Simulation summary

RuCo₃Si₄ (space group R3), -2% (0001) biaxial strain | DFT (PBE) | lattice parameter a: 6.254 Å | lattice constant c: 8.000 Å | mass per unit volume: 7.173 g/cm³ | mean NN distance: 2.312 Å | minimum first-shell coordination distance d_min of Co: 2.303 Å | maximum first-shell Co–neighbour separation r_max: 2.858 Å
ordered InTe₀.₂₅Se₀.₂₅S₀.₅ (space group Fmm2) | DFT (PBEsol) | lattice parameter a: 6.744 Å | b lattice parameter: 11.35 Å | lattice constant c: 11.20 Å | mass per unit volume: 5.660 g/cm³ | mean NN distance: 2.768 Å
ordered Ge₀.₁₂₅Si₀.₈₇₅ (space group Cm), +2.4% (001) biaxial strain | DFT (PBEsol) | lattice parameter a: 13.13 Å | b lattice parameter: 3.962 Å | lattice constant c: 6.614 Å | mass per unit volume: 2.647 g/cm³ | mean NN distance: 2.376 Å | minimum first-shell coordination distance d_min of Ge: 2.413 Å
ordered Zr₀.₂₅Ti₀.₇₅Si (space group Pm) | DFT (PBEsol) | lattice parameter a: 8.306 Å | b lattice parameter: 3.663 Å | lattice constant c: 8.314 Å | mass per unit volume: 4.720 g/cm³ | mean NN distance: 2.497 Å | angle β between the conventional lattice vectors a and c: 105.1 °
Ba2MnGe2O7 (space group P-421m) | PBE+U | lattice parameter a: 8.603 Å | lattice constant c: 5.593 Å [experiment: a = 8.52, c = 5.53 Å (tetragonal, ceramic)]
ScTlSe₂ (space group R3̄m) | DFT (PBEsol) | lattice parameter a: 3.901 Å | lattice constant c: 22.76 Å | mass per unit volume: 6.763 g/cm³ | mean NN distance: 2.834 Å | minimum first-shell coordination distance d_min of Tl: 3.212 Å | maximum first-shell Tl–neighbour separation r_max: 3.212 Å [experiment: a = 3.937, c = 23.194 Å (powder)]
Ba₂ZnTeO₆ (space group Fm3̄m) | DFT (PBEsol) | lattice parameter a: 8.142 Å | mass per unit volume: 6.935 g/cm³ | mean NN distance: 2.154 Å | minimum first-shell coordination distance d_min of O: 1.952 Å | maximum first-shell O–neighbour separation r_max: 2.119 Å
ordered In₀.₅Al₀.₂₅Ga₀.₂₅P₀.₇₅As₀.₂₅ (space group Pmm2), at 3 GPa | DFT (PBE) | lattice parameter a: 4.032 Å | b lattice parameter: 8.042 Å | lattice constant c: 5.721 Å | mass per unit volume: 4.423 g/cm³ | mean NN distance: 2.425 Å | minimum first-shell coordination distance d_min of In: 2.521 Å